PtNiGe (#156); PBE; mean atomic volume 15 Å³ per atom
Ti3Zn (#25), -0.75% biaxial strain in the (001) plane; PBEsol; mean atomic volume 16 Å³ per atom
K2TaNbO6 (#38); LDA; mean atomic volume 19 Å³ per atom
Hf3ZrO8 (P1), +0.75% biaxial strain in the (001) plane; MACE-MPA-0 (machine-learned potential); mean atomic volume 12 Å³ per atom
EuCa (#123); SevenNet-0 (machine-learned potential) (remark: not the ground state); mean atomic volume 43 Å³ per atom
AsGaAl2N4 (#6); PBEsol; mean atomic volume 12 Å³ per atom
2H-SiGe, -1.5% uniaxial strain along [11-20]; GFN1-xTB (tight binding); mean atomic volume 23 Å³ per atom
HfWC (P3m1); vdW-DF2; mean atomic volume 15 Å³ per atom
NaCl-type sodium iodide; rSCAN; mean atomic volume 34 Å³ per atom [expt.: volume 33.90 Å³/atom (diffraction)]
RuCoNiSi6 (#44), at 16 GPa; PET-OMat-S (machine-learned potential); mean atomic volume 13 Å³ per atom
AuInSSe (R3m); PBEsol; mean atomic volume 20 Å³ per atom
Ba6SiGeO10 (#121), +0.5% biaxial strain in the (110) plane; rigid-ion Morse (force field); mean atomic volume 17 Å³ per atom
Ge2SbAsTe5 (#156); LDA; mean atomic volume 27 Å³ per atom
In3GaS4 (#8); PBE+D3(BJ); mean atomic volume 25 Å³ per atom
PdNi3Si4 (Pm); PBEsol; mean atomic volume 13 Å³ per atom
HfTi3N4 (#166), +1% uniaxial strain along [0001]; r2SCAN; mean atomic volume 10 Å³ per atom
Ti3V3GeSi2 (P-62m); PBEsol; mean atomic volume 14 Å³ per atom
In2Ga2Se3Te (#156); SevenNet-0+D3(BJ) (machine-learned potential); mean atomic volume 28 Å³ per atom
defect chalcopyrite cadmium selenogallate, +0.75% biaxial strain in the (110) plane; PET-OMat-S (machine-learned potential); mean atomic volume 27 Å³ per atom [expt.: unstrained CdGa2Se4 (I-4): volume 25.28 Å³/atom (diffraction)]
anti-litharge copper monoiodide, -1% uniaxial strain along [110]; LDA; mean atomic volume 24 Å³ per atom [expt.: unstrained CuI (F-43m): volume 27.74 Å³/atom (diffraction)]
LaFeSc2O6 (#121); MACE-MPA-0 (machine-learned potential) (remark: not the ground state); mean atomic volume 12 Å³ per atom
CoNiGe2 (#26); SevenNet-0 (machine-learned potential); mean atomic volume 13 Å³ per atom
CSi3 (P3m1); MACE-MPA-0 (machine-learned potential); mean atomic volume 15 Å³ per atom
In4AlBN6 (#156); PBEsol; mean atomic volume 13 Å³ per atom